DFT results

Task: estimate the PBEsol result for h-WO3 in No. 191.
Answer: polycrystalline shear wave velocity 4.269 km s⁻¹ and θD from the mean sound velocity 570.5 K
Measurements on WO3 (phase not stated) find a Debye temperature of 380 K (1 to 55 K, calorimetric, heat capacity).

Task: estimate the spline MEAM (force field) result for Si in Ia-3.
Answer: polycrystalline shear wave velocity 6.280 km s⁻¹ and θD from the mean sound velocity 810.0 K
Experiment gives it a Debye temperature of 517 K (polycrystal, calorimetric, low-temperature heat capacity). Experiment gives Si (diamond, Fd-3m) a transverse speed of sound of 5845 m/s (298 K).

Q: What does PBEsol give for NbP in Fm-3m?
A: The polycrystalline shear wave velocity is 3.688 km s⁻¹ and the θD from the mean sound velocity is 488.3 K.

Task: estimate the PET-OMAD-S (machine-learned potential) result for HfNb2Mo3N6 in No. 187 (P-6m2 chemical order, 17% hetero-pairs).
Answer: polycrystalline shear wave velocity 3.849 km s⁻¹ and θD from the mean sound velocity 588.8 K